Formula	Symmetry	Case	Theory	Remark	Result	expt.
Cd2 Hg2 Mg1 S6 Zn1	Cm	-	HSE06 hybrid DFT	-	mean atomic volume 24.2 Å³ per atom	-
In3 Ir2 Zr3	P6̄2m	-	r2SCAN meta-GGA	-	ρ_ab (phonon-limited, 300 K) 59.85 micro-ohm cm; c-axis ρ_e-ph at 300 K 13.27 micro-ohm cm; dimensionless electron–phonon coupling λ_el-ph 0.265; mean free path l_e of conduction electrons at 300 K 8.994 nm	-
Cr1 Si2	I4/mmm	-	SevenNet-0 (machine-learned potential)	-	mean atomic volume 11.9 Å³ per atom	Cr1 Si2 (P6422): volume 12.02 Å³/atom (diffraction)
Sb2 Y1 Zr1	C2/m	-	r²SCAN+SOC	-	theoretical energy gap 0.00 eV	-
Au2 Pd3 Sn1	P2/m	-	HSE06 hybrid DFT	-	mean atomic volume 16.6 Å³ per atom	-
O2 Sr1	Cmcm	-	DFT (PBEsol)	-	mean atomic volume 17.1 Å³ per atom	O2 Sr1 (I4/mmm): volume 13.76 Å³/atom (diffraction)
α-NaFeO2-type SrHfN₂	-	-	DFT-LDA	doubtful: the gap is so narrow that the bands may be crossed or inverted	theoretical smallest direct gap 0.638 eV	-
ScZrRh2	Fm-3m	-	HSE06 hybrid DFT	-	density of states N(E) averaged over approximately E_F ± 0.2 eV 0.629 states/eV per atom; mean Fermi speed 5.079 10⁵ m/s	-
Cu3 Sc3 Se8 Si1	P4̄	-2.4% equibiaxial strain in (001)	HSE06 hybrid DFT	-	cell length a 5.672 Å; unit-cell parameter c 11.52 Å; calculated density 4.416 g/cm³; average nearest-neighbor distance ⟨d_NN⟩ 2.424 Å; distance from copper to the closest atom in its first coordination shell 2.449 Å; first-shell Cu bond distance (max.) 2.479 Å	-
ordered Sc₀.₅In₀.₅N	P4mm	-	DFT (PBEsol)	-	harmonic average of the effective mass of holes over crystal directions 0.662 m_e; G_Hill 121.7 GPa; VRH-averaged elastic modulus E 302.0 GPa; elastic constant C11 377.5 GPa; elastic constant C12 80.44 GPa	-
Al1 Zn3	C2/m	+1% equibiaxial strain in (010)	HISS	without LO-TO splitting	highest phonon wavenumber at q = 0 (without LO–TO splitting) 270 cm⁻¹	-
Eu1 Rh1 Si1	P4/nmm	-	PBEsol+U	-	density of states N(E) averaged over approximately E_F ± 0.2 eV 0.436 states/eV per atom; spin polarisation of the electronic states near the Fermi level -5.64 %; maximum local spin moment 6.782 μB	-
SrPdRhGe2	I-4m2	-	DFT (PBEsol)	-	elastic constant C33 122.9 GPa; elastic constant C44 56.39 GPa; isotropically averaged Drude plasma energy 4.207 eV; in-plane Drude plasma frequency 4.198 eV; free-carrier plasma energy in the c direction 4.226 eV; ⟨ρλ⟩ (orientational average) 13.27 10⁻¹⁶ Ω m²	-
Zr2TaNb5O12	P1	-	HSE06 hybrid DFT	-	mean atomic volume 13.9 Å³ per atom	-
B2 Ti2 Zr1	I4/mmm	-	DFT (PBEsol)	-	ΔH_f -0.54 eV atom⁻¹	-
WNb2	P-1	-	TM	-	density of states N(E) averaged over approximately E_F ± 0.2 eV 0.998 states/eV per atom	-
InTaO4	I41md	-	DFT (PBEsol)	-	frequency of the lowest Γ-point optical mode (negative values denote imaginary frequencies) 72.34 cm⁻¹; directionally averaged lattice thermal conductivity κ_L at 300 K 8.881 W/m-K; lattice contribution to the thermal conductivity normal to the c axis at 300 K 8.272 W/m-K; c-axis lattice thermal conductivity at 300 K 10.10 W/m-K; isotropic average of the lattice thermal conductivity tensor at 300 K in the absence of isotopic disorder 8.884 W/m-K	-
Ti4Fe	I4/m	-	DFT (PBEsol)	without LO-TO splitting	highest phonon wavenumber at q = 0 (without LO–TO splitting) 284 cm⁻¹	-
In2 Mg1 P2	P6₃/mmc	-	HSE06 hybrid DFT	-	theoretical energy gap 0.00 eV	-
Ba1 Cu1 Ge2	R3̄m	-	r2SCAN meta-GGA	doubtful: the average over energy may be far from the value at the Fermi level itself, and can even change the other way	density of states N(E) averaged over approximately E_F ± 0.2 eV 0.314 states/eV per atom	-
As1 Be2 P1 Sr1	I4mm	-	r2SCAN meta-GGA	-	harmonic average of the effective mass of holes over crystal directions 0.233 m_e; G_Hill 37.41 GPa; VRH-averaged elastic modulus E 95.34 GPa; elastic constant C11 175.0 GPa; elastic constant C12 11.87 GPa	-
Co2 Ge1 P1 Sr1	I4mm	-	DFT (PBEsol)	-	intrinsic resistivity at 300 K 26.7 micro-ohm cm	-
Na4BaAs2	R-3m	-	AM05	-	electron effective mass m* 0.08 m_e	-
BaSb2O6	C2/m	-	HISS	-	elastic-constant Debye temperature T_D 389.6 K	-
RbCdIrBr6	P312	-	TM	-	ΔH_f -0.97 eV atom⁻¹	-
Al1 As6 Ga3 In2	P1	-	r2SCAN meta-GGA	-	calculated density 5.162 g/cm³; average nearest-neighbor distance ⟨d_NN⟩ 2.480 Å; cell length a 7.108 Å; b-axis lattice constant 7.115 Å; unit-cell parameter c 7.122 Å; average distance from the As site to its 4 nearest neighbors 2.519 Å	-
Au1 Ga1 In2 O6	P1̄	-	r2SCAN meta-GGA	doubtful	harmonic average of the effective mass of holes over crystal directions 2.336 m_e	-
Ca1 Ge1 Sr1	F4̄3m	-	r²SCAN+D3(BJ)	doubtful: it includes the strain energy of another functional's geometry	ΔH_f -0.67 eV atom⁻¹	-
La1 Si1 Zn1	P6̄m2	-	HSE06 hybrid DFT	-	frequency of the lowest Γ-point optical mode (negative values denote imaginary frequencies) 117.5 cm⁻¹	-
Al4 Cu1 Pt1 Ta4	Amm2	-	r2SCAN meta-GGA	without LO-TO splitting	highest phonon wavenumber at q = 0 (without LO–TO splitting) 360 cm⁻¹	-
As1 Cd1 P3 Si2 Zn1	P1	-	r2SCAN meta-GGA	-	average electronic part of the relative permittivity 10.01; direction-averaged n(0) 3.164	-
Mg6 S1 Se2 Te3	Pm	+2.4% (100) biaxial strain, out-of-plane dimension fixed	r2SCAN meta-GGA	-	frequency of the lowest Γ-point optical mode (negative values denote imaginary frequencies) 44.34 cm⁻¹; average electronic part of the relative permittivity 4.609; direction-averaged n(0) 2.147	-